Computed values

[DFT-PBEsol] SiGe (space group Imm2), neutral Ge vacancy (site 2 of 5), 30-atom cell: mean outward shift of the defect site's first shell of neighbours = -0.633 Å, largest shift of a host atom = 2.227 Å
[DFT-PBE] rutile molybdenum(IV) oxide, (100) face, thickness t = 9.3 Å (remark: doubtful): density of states within about 0.2 eV of the Fermi level = 0.341 states/eV per atom, spin polarisation near the Fermi level = 21.65 %
[Buckingham (force field)] titanium(IV) oxide(B), (100) face, thickness t = 11.8 Å: surface energy = 1.20 J/m2 [measured: TiO2 (rutile, P42/mnm): mean surface energy = 2.2 J/m² (calorimetry)]
[DFT-PBEsol] monoclinic HfTiSi₂ (space group #11), (010) face, thickness t = 3.7 Å: work function = 4.19 eV
[HSE06@PBE] monoclinic HfSnO₄ (space group #12): calculated band gap = 4.21 eV
[DFT-PBEsol] body-centered cubic nickel: volume = 10.4 Å³/atom [measured: Ni (Fm-3m): volume = 10.94 Å³/atom (293 K, diffraction)]
[DFT-PBEsol] orthorhombic Na₂MnCl₄ (space group #55), (010) face, thickness t = 11.8 Å: mean distance to the nearest neighbour = 2.542 Å, distance between the film's outermost nuclei = 10.43 Å, shortest distance between two atoms = 2.400 Å
[PET-MAD-S 1.6 (machine-learned potential)] Ga2Al3P3As2 (space group Imm2): shear modulus (Hill average) = 44.71 GPa, Young's modulus (Hill average) = 111.4 GPa
[HSEsol] BiSbTe₃, two-dimensional (2D) nanosheet: calculated widest gap near the Fermi level = 1.172 eV, calculated gap between filled and empty levels = 1.172 eV
[HSE06@PBE] trigonal InGa₅As₆ (space group #157), (101̄0) face, thickness t = 18.2 Å: calculated smallest direct gap = 1.455 eV
[WC] monoclinic sodium metaantimonite (space group #15), (110) face, thickness t = 9.2 Å (remark: doubtful: it includes the strain energy of another functional's geometry): surface energy = 0.33 J/m2
[WC] rhombohedral GeSb₂Se₂Te₂ (space group #160): hole mass (harmonic mean over directions) = 0.288 m_e